First-principles data

formula	symmetry	case	theory	remark	result	measured
TiVS4	No. 10	-	MACE-MPA-0 (machine-learned potential)	doubtful: it includes the strain energy of another functional's geometry	formation energy -1.01 eV per atom	-
WP2(0 1 0) slab	No. 36	5.6 Å film	DFT (PBEsol)	-	surface energy σ 1.65 J m-2	-
MnFeGaBi	Pmn21	-	MACE-MPA-0 (machine-learned potential)	without LO-TO splitting	highest-frequency Γ mode without LO–TO splitting 224 1/cm	-
TaNbN	No. 157	neutral N interstitial (N_{i}), 27-atom cell	DFT (PBEsol)	-	N(E) within ~0.4 eV of E_F 0.435 states/eV per atom	-
Ta3Ti2C5	No. 12	neutral vacant Ta site (Va_{Ta}) (site 1 of 2), 30-atom cell, from the pure elements	LAK	doubtful: it includes the strain energy of another functional's geometry	ΔE_f 5.10 eV	-
pyrite-type NiS2	No. 205	-	DFT (PBEsol)	-	cell parameter a 5.518 Å	a = 5.682 Å (pyrite type, synthesised in LiCl-KCl melt, X-ray powder diffraction)
Pt3Hg(1 1 1) slab	No. 221	9.2 Å film	optB88-vdW	-	vacuum work function 5.43 eV	-
Si2CGe	No. 160	-	DFT (r2SCAN)	-	N(E) within ~0.4 eV of E_F 0.081 states/eV per atom	-
In3PAsSb	No. 8	-	DFT (PBEsol)	-	formation energy -0.13 eV per atom	-
YSc5N6	C2/m	-	DFT (PBE)	-	mean atomic volume 12.1 A^3/atom	-
GeSb2Se2Te2	No. 160	two-dimensional (2D) nanosheet, 1 layer	DFT (LDA)	-	theoretical band-gap energy 0.60 eV	-
H2CrO2	No. 36	two-dimensional (2D) nanosheet, 1 layer	r2SCAN+rVV10	not the ground state	cleavage energy E_cl 0.86 J m-2	-
In5Ga3Se5S3	No. 1	neutral vacant Se site (Va_{Se}) (site 4 of 5), 32-atom cell, from the pure elements	PET-OMat-S+D3(BJ) (machine-learned potential)	-	ΔE_f 2.58 eV	-
Mg2FeNiF8	No. 71	-	mBJ	-	maximum atom-resolved spin moment 3.789 Bohr magnetons	-
monoclinic HfO2	P21/c	(010) surface, 7.7 Å film	RPBE	doubtful: it includes the strain energy of another functional's geometry	surface energy σ 2.38 J m-2	-
TiTaC2	R-3m	neutral Ta-on-Ti antisite, 28-atom cell	DFT (PBEsol)	-	average nearest-neighbor outward relaxation at the defect site 0.016 Å; largest displacement of a host atom 0.016 Å	-
Ce2YO3	No. 164	Y-site Hf (Hf_{Y}), 1 in 4	DFT (PBEsol)	-	cell parameter a 3.396 Å; c-axis lattice parameter 8.508 Å; ⟨d⟩ from the doped site to its 6 NNs 2.212 Å; relative variation of the volume per atom -1.537 %	-
Mg2Pr	No. 141	-	DFT (PBE)	-	mean atomic volume 27.7 A^3/atom	Mg2Pr (Fd-3m): volume 27.33 Å³/atom (diffraction)
Ir2Pd2GeSi	No. 156	-	PET-OMAD-S (machine-learned potential)	-	mean atomic volume 14.5 A^3/atom	-
Ba2LaCu2TlO7	No. 25	neutral vacant O site (Va_{O}) (site 1 of 4), 26-atom cell, from the pure elements	DFT (PBEsol)	-	ΔE_f 2.87 eV	-
Nb2SbO7F	No. 38	-	DFT (PBE)	-	theoretical density 5.312 g/cm3; average nearest-neighbour interatomic distance 1.957 Å; cell parameter a 3.824 Å; b lattice parameter 6.480 Å; c-axis lattice parameter 11.06 Å; mean bond length at the Sb site for 6-fold coordination 2.027 Å	-
Ta3Nb4VC8	Cm	-	DFT (r2SCAN)	-	theoretical band-gap energy 0.00 eV	-
NiZn	-	(110) thin film, about 8 Å thick, with Pt for the outermost Zn	DFT (PBEsol)	-	maximum atom-resolved spin moment 0.169 Bohr magnetons	-
NdMn6Si6	No. 191	-	DFT (PBE)	doubtful	magnetic moment 0.52 Bohr magnetons per atom	-